Simulation summary

Calculations on V2TaTiC4 [P2/c] (+0.75% isotropic strain within the (100) plane) with PET-OMAD-S (machine-learned potential) yield a mean atomic volume of 10 A^3/atom.
With PET-MAD-S 1.6 (machine-learned potential), we obtain for FeB-type titanium monosilicide [Pnma] a mean atomic volume of 15 A^3/atom.
Calculations on ordered Ga0.5In1.5O3 [R3] with LDA yield a formation energy from the elements of -1.9 eV/atom.
Calculations on Sr2ZrTiO6 [I4/m] with r²SCAN yield a formation energy from the elements of -3.5 eV/atom.
Calculations on ordered Sn0.5Ge0.5O2 [F-43m] with LDA yield a calculated E_gap of 2.2 eV.
Calculations on In3SbBi2 [Pmm2] with PBE+D3 (remark: doubtful) yield a density of states within about 0.4 eV of the Fermi energy of 0.273 states/eV per atom.
Calculations on CaPd5 [P6/mmm] with GGA-PBE yield a calculated density of 8.600 g/cm^3, an average distance from each atom to its closest neighbor of 2.756 Å, an a-axis lattice constant of 5.347 Å, a lattice parameter c of 4.462 Å and an average distance from the Pd site to its first coordination shell of 2.700 Å. Measurements on it find a = 5.147, c = 4.224 Å (diffraction).
Calculations on Cs2MoNaF6 [Fm-3m] with GGA-PBE yield an a-axis lattice constant of 8.999 Å, a calculated density of 4.545 g/cm^3 and an average distance from each atom to its closest neighbor of 2.337 Å.
Calculations on ZrNb7N8 [P2/m] with GGA-PBEsol yield a density of states within about 0.4 eV of the Fermi energy of 0.410 states/eV per atom.
With PBE+D3(BJ), we obtain for AlPS2Te2 [C2] (-1.5% isotropic strain within the (001) plane) a lowest ω_opt(Γ) (< 0 if imaginary) of 49.28 cm^-1.
Calculations on CdMnTe2 [Cm] (-0.75% uniaxial strain along [010]) with PET-OMat-S (machine-learned potential) yield a mean atomic volume of 34 A^3/atom.
Calculations on rock-salt RbBr [Fm-3m] with r²SCAN yield a calculated E_gap of 4.9 eV. In the lab, it shows a band gap of 7.2 eV (NaCl structure).
With GGA-PBEsol, we obtain for Al3P2As [P3m1] a v_t (polycrystal) of 3.921 km/s and a θ_D from the mean sound velocity of 469.2 K.
With EAM (force field), we obtain for Ti4CoAl7 [Imm2] (-4.5% biaxial strain in the (001) plane) a mean atomic volume of 16 A^3/atom.
With GGA-PBE, we obtain for GeSi2 [Cm] (uniaxially strained by -0.75% along [001]) an a-axis lattice constant of 14.64 Å, a cell parameter along the b axis of 3.926 Å, a lattice parameter c of 9.307 Å, a calculated density of 3.326 g/cm^3, an average distance from each atom to its closest neighbor of 2.386 Å and a shortest Si–X distance (X in the first shell) of 2.362 Å.
With LDA, we obtain for ordered GaP0.75As0.25 [Amm2] a mean atomic volume of 20 A^3/atom.
With rev-vdW-DF2, we obtain for TiSiC2 [P-6m2] a B_0 of 163 GPa.
With B3LYP, we obtain for Y2InAl2N5 [R3m] a calculated min. direct gap of 2.812 eV.
With r²SCAN, we obtain for rock-salt titanium carbide a mean atomic volume of 10 A^3/atom. In experiments on TiC (Fm-3m), the volume is 10.13 Å³/atom (diffraction).
With HSE06@PBE, we obtain for La2LuAlO6 [C2/m] (uniaxially strained by +1.6% along [001]) a calculated min. direct gap of 6.039 eV.
With GGA-PBEsol, we obtain for Ba2PbHfO6 [Fm-3m] (fixed Ba2PbTiO6 cell) an average distance from each atom to its closest neighbor of 2.203 Å and an average of the 6 shortest interatomic distances from the Hf site of 2.015 Å.
Calculations on TaMo2N3 [P6_3/mmc] with PET-MAD-S 1.6 (machine-learned potential) yield a formation energy from the elements of -0.7 eV/atom.
With r²SCAN, we obtain for Re3B [Cmcm] a mean atomic volume of 12 A^3/atom. When it is measured, the volume is 12.21 Å³/atom (diffraction).
With GGA-PBE, we obtain for Sr2GaPN4 [P4mm] a density of states within about 0.2 eV of the Fermi energy of 0.255 states/eV per atom.